Computed values

AlGeO3 in P-31m, No. 162; LDA; electron band mass 0.42 m_e
TiCu2 in P6/mmm, No. 191, zirconium at the titanium position, 1 in 9; PBEsol; electronic density of states near the Fermi level (within about 0.4 eV) 0.683 states/eV per atom
LaScZn2 in P4/mmm, No. 123, hafnium at the lanthanum position, 1 in 8; r2SCAN+D3(BJ)-ATM; electronic density of states near the Fermi level (within about 0.4 eV) 0.845 states/eV per atom
La2Rh3ZnGe4 in P-4m2, No. 115, neutral germanium vacancy defect (site 3 of 3), 30-atom cell; BEEF-vdW; electronic density of states near the Fermi level (within about 0.4 eV) 0.626 states/eV per atom
GeSi7 in I-42m, P substituting for Si (site 2 of 3), 1 in 28; AM05 (remark: doubtful: it includes the strain energy of another functional's geometry); substitution energy 0.16 eV
Ga6NP2As3 in C2, No. 5, neutral arsenic antisite on the phosphorus site (site 2 of 2), 36-atom cell; PBEsol; average outward breathing displacement of the defect's nearest neighbours 0.059 angstrom; maximum atomic displacement in the host lattice 0.063 angstrom
Co6HfZr2Si6 in I4/mmm, Ni substituting for Co (site 2 of 2), 16.7% Ni; r²SCAN; electronic density of states near the Fermi level (within about 0.4 eV) 0.463 states/eV per atom; near-EF spin polarization 0.03 %; total magnetization of the cell 1.397 μ_B; largest on-site spin moment 0.976 μ_B
B-Nb2O5; PBEsol; calculated largest energy gap near the Fermi level 2.600 eV; calculated E_LUMO − E_HOMO 2.600 eV [expt.: Nb2O5 (orthorhombic T-phase, Pbam): band gap = 3.42 eV (powder, UV-vis spectroscopy)]